At the PET-MAD-S 1.6 (machine-learned potential) level, Mo5Ti3 (space group P4/mmm, No. 123) shows a volume of 16.0 Å3/atom.
According to rVV10, S7SeSn3V (space group P3m1, No. 156) has a volume of 22.7 Å3/atom.
According to DFT (r2SCAN), Mg4SeTe4Zn (space group Cm, No. 8) (+1.5% biaxial strain in the (001) plane) has a volume of 31.5 Å3/atom.
According to MACE-MPA-0+D3(BJ) (machine-learned potential), CO (space group Pnma) (remark: doubtful: it relaxed to a cell whose proportions differ from the given one's by over 8%) has a volume of 25.5 Å3/atom.
At the r²SCAN+rVV10 level, C2H6N4Se2 (space group P21/c, No. 14) shows a volume of 11.2 Å3/atom.
At the SevenNet-0 (machine-learned potential) level, alpha-PbO2 (space group Pbcn) shows a volume of 14.5 Å3/atom. Experimentally, it has a volume of 13.49 Å³/atom (diffraction).
At the rev-vdW-DF2 level, CN6O (space group Pnma) (at 1 GPa) shows a volume of 12.3 Å3/atom. When CN6O (Pnma) at ambient pressure is measured, the volume is 13.58 Å³/atom (150 K, diffraction).
At the r²SCAN+D3(BJ) level, AsB4Mo10P (space group I422, No. 97) (+2% uniaxial strain along [100]) shows a volume of 12.5 Å3/atom.
According to DFT (PBEsol), NiAg8In5 (space group Amm2) (-1% biaxial strain in the (001) plane) has a volume of 17.9 Å3/atom.
At the AM05 level, Cd2SiTe4 (space group I-42m) shows a volume of 34.1 Å3/atom.
According to MACE-MPA-0 (machine-learned potential), B7P4Sb3 (space group R3m) has a volume of 14.6 Å3/atom.
According to vdW-DF3-opt2, Cu2NiSc2 (space group I4/mmm, No. 139) has a volume of 15.0 Å3/atom.
According to MACE-MPA-0 (machine-learned potential), SrCd2Sb2 (space group P-3m1) has a volume of 31.4 Å3/atom. As measured, it has a volume of 30.04 Å³/atom (diffraction).
At the DFT (r2SCAN) level, TaW2Rh (space group Fm-3m) shows a volume of 16.0 Å3/atom.
At the DFT (r2SCAN) level, Ta3NbRu3Co (space group Amm2) shows a volume of 15.4 Å3/atom.
According to SevenNet-0+D3(BJ) (machine-learned potential), C4H6N2S2Sn (space group Pmmn, No. 59) (at 4 GPa) has a volume of 11.1 Å3/atom. Experimentally, C4H6N2S2Sn (Pmmn) at ambient pressure has a volume of 13.92 Å³/atom (174 K, diffraction).
According to DFT (PBEsol), BBa2BrO3 (space group P321, No. 150) has a volume of 24.2 Å3/atom.
At the DFT (r2SCAN) level, AlV3 (space group P4/mmm, No. 123) shows a volume of 13.7 Å3/atom.
At the PET-OMAD-S (machine-learned potential) level, AuInSb4Sn4 (space group P2, No. 3) (at 3 GPa) shows a volume of 25.2 Å3/atom.
At the DFT (r2SCAN) level, CoNi4Pd2 (space group Imm2, No. 44) shows a volume of 12.0 Å3/atom.
According to PET-OMAD-S (machine-learned potential), Al2Ga4N5P (space group Cm, No. 8) has a volume of 12.4 Å3/atom.
According to hybrid DFT (HSE06), InNaSe2 (space group I-42d, No. 122) has a volume of 30.8 Å3/atom. In experiments on InNaSe2 (R-3m), the volume is 23.79 Å³/atom (diffraction).
At the r²SCAN+D3(BJ) level, MoSeTe (space group P1, No. 1) shows a volume of 23.6 Å3/atom.
At the DFT (PBEsol) level, AgCo2Sb4 (space group R-3m, No. 166) shows a volume of 19.6 Å3/atom.
According to EAM (force field), Co3Ni (space group P4/nmm, No. 129) has a volume of 11.1 Å3/atom.
At the SevenNet-0 (machine-learned potential) level, OTi6 (space group P-31c, No. 163) shows a volume of 15.3 Å3/atom. When it is measured, the volume is 15.49 Å³/atom (diffraction).
At the BEEF-vdW level, Cu2HgSiSeS2Te (space group Cm) shows a volume of 23.5 Å3/atom.
According to DFT (PBEsol), Al3Ir7 (space group C2/m, No. 12) has a volume of 13.8 Å3/atom.
At the DFT (PBEsol) level, AuCuI6Tl2 (space group I4/mmm, No. 139) shows a volume of 35.0 Å3/atom.
At the DFT (PBEsol) level, BMg2Pt4 (space group Cmmm, No. 65) (-1% biaxial strain in the (001) plane) shows a volume of 14.6 Å3/atom.
According to DFT (PBEsol), GdNi2P2 (space group I4/mmm, No. 139) (+0.8% uniaxial strain along [100]) has a volume of 13.9 Å3/atom.
According to rev-vdW-DF2, S2Se2Te2Zr3 (space group P3m1, No. 156) (P3m1 order with 33% unlike pairs) has a volume of 25.8 Å3/atom.